DFT results

Task: estimate the DFT-LDA result for CdO<sub>6</sub>Sn<sub>5</sub> (P4mm, #99) (remark: doubtful: the gap is so narrow that the bands may be inverted).
Answer: mean electron mass 1.23 electron masses

Task: estimate the LDA (VWN) result for Mg3PbF8 (Pm-3m).
Answer: mean electron mass 0.77 electron masses

Q: What does DFT-LDA give for ScAl2B5P8 (Cm)?
A: The mean electron mass is 0.36 electron masses.

Task: estimate the PBE+D3(BJ) result for Ga<sub>3</sub>InSSe<sub>3</sub> (P3m1, #156) (applied [11-20]–[0001] shear of +4.5%).
Answer: mean electron mass 0.12 electron masses

Task: estimate the revPBE result for AuO<sub>2</sub>Sc (P6<sub>3</sub>/mmc, #194) (ε<sub>biax</sub> = -1.5% in the (0001) plane).
Answer: mean electron mass 0.58 electron masses

Q: What does GFN1-xTB (tight binding) give for GeN<sub>4</sub>Si<sub>2</sub> (Cc, #9) (ε_[010] = +0.5%, uniaxial)?
A: The mean electron mass is 0.69 electron masses.

Task: estimate the DFT (PBEsol) result for Ag<sub>2</sub>Al<sub>2</sub>S<sub>3</sub>Se (C2, #5) (ε<sub>biax</sub> = +3% in the (001) plane).
Answer: mean electron mass 0.18 electron masses

Q: What does revPBE give for AlGa<sub>2</sub>P<sub>2</sub>Sb (Imm2, #44) (ε<sub>biax</sub> = -2.25% in the (001) plane) (remark: doubtful)?
A: The mean electron mass is 0.34 electron masses.

Task: estimate the PBE+U result for HfO<sub>3</sub>Zn (R3c, #161).
Answer: mean electron mass 0.40 electron masses

Task: estimate the DFT (PBE) result for Be<sub>2</sub>HgSeTe<sub>2</sub> (I-4m2, #119).
Answer: mean electron mass 0.10 electron masses

Q: What does rVV10 give for hexagonal GST124 (R-3m, #166) (remark: doubtful: the gap is so narrow that the bands may be inverted)?
A: The mean electron mass is 0.11 electron masses.

Task: estimate the rev-vdW-DF2 result for CGa<sub>2</sub>S (R3m, #160).
Answer: mean electron mass 0.32 electron masses

Task: estimate the DFT (PBE) result for InGaAl2O6 (R3) (+0.5% biaxial strain in the (0001) plane).
Answer: mean electron mass 0.29 electron masses

Q: What does mBJ give for AlGa<sub>2</sub>NP<sub>2</sub> (P3m1, #156)?
A: The mean electron mass is 0.22 electron masses.

Task: estimate the PBEsol+U result for BaHfO<sub>6</sub>SnSr (Pmmm, #47).
Answer: mean electron mass 0.34 electron masses

Q: What does LDA+U give for alpha-quartz germanium dioxide (P3<sub>2</sub>21, #154)?
A: The mean electron mass is 0.43 electron masses.

Q: What does r2SCAN meta-GGA give for GaInP<sub>2</sub> (Cm, #8) (at p = 0.5 GPa)?
A: The mean electron mass is 0.12 electron masses.
When GaInP2 (alloy, F-43m) is measured, the electron mass is 0.092 m_e (film, optically detected cyclotron resonance).

Task: estimate the DFT (PBE) result for Ge<sub>3</sub>O<sub>8</sub>Si (C2/m, #12) (ε_[001] = +2%, uniaxial).
Answer: mean electron mass 0.26 electron masses

Q: What does PBE+D3(BJ) give for CaGeHLiO<sub>4</sub> (P2<sub>1</sub>, #4) (lattice fixed to that of LiCaHSiO<sub>4</sub>)?
A: The mean electron mass is 0.49 electron masses.

Q: What does DFT (PBE) give for MgGeO2 (Pm)?
A: The mean electron mass is 0.71 electron masses.

Q: What does PBEsol+D3(BJ) give for Al<sub>4</sub>S<sub>3</sub>Se<sub>3</sub> (P2/m, #10) (ε_[100] = +1.5%, uniaxial)?
A: The mean electron mass is 0.28 electron masses.

Task: estimate the DFT (PBEsol) result for spinel magnesium indium sulfide.
Answer: mean electron mass 0.38 electron masses

Task: estimate the DFT (PBEsol) result for GeO<sub>6</sub>Si<sub>2</sub> (C2, #5) (remark: doubtful).
Answer: mean electron mass 0.52 electron masses

Q: What does DFT (PBEsol) give for gallium(III) selenide (P6<sub>1</sub>22, #178)?
A: The mean electron mass is 0.12 electron masses.

Q: What does DFT (PBE) give for Mg2ZrSiO6 (R3)?
A: The mean electron mass is 0.95 electron masses.

Q: What does DFT (PBE) give for scandium tantalate (P-4m2, #115) (remark: doubtful)?
A: The mean electron mass is 0.66 electron masses.

Q: What does GFN1-xTB (tight binding) give for γ-silicon nitride (ε<sub>biax</sub> = -1.6% in the (110) plane)?
A: The mean electron mass is 1.03 electron masses.
Experimentally, Si3N4 (amorphous) has an electron mass of 0.5 m_e (film, approximate value).

Task: estimate the r2SCAN meta-GGA result for MgO<sub>2</sub>Zn (Cm, #8).
Answer: mean electron mass 0.30 electron masses

Q: What does AM05 give for ferroelectric lithium niobate (R3c, #161) (ε = -3% along [1-100], all other strain components zero) (remark: doubtful)?
A: The mean electron mass is 1.09 electron masses.

Q: What does r2SCAN meta-GGA give for Cs<sub>2</sub>MnSnTe<sub>4</sub> (Fddd, #70)?
A: The mean electron mass is 0.31 electron masses.

Q: What does r2SCAN meta-GGA give for CdZn4Se5 (I-4m2)?
A: The mean electron mass is 0.11 electron masses.

Task: estimate the DFT-LDA result for Li<sub>7</sub>O<sub>6</sub>Ta (R3, #146) (ε_[0001] = +4.5%, uniaxial).
Answer: mean electron mass 2.04 electron masses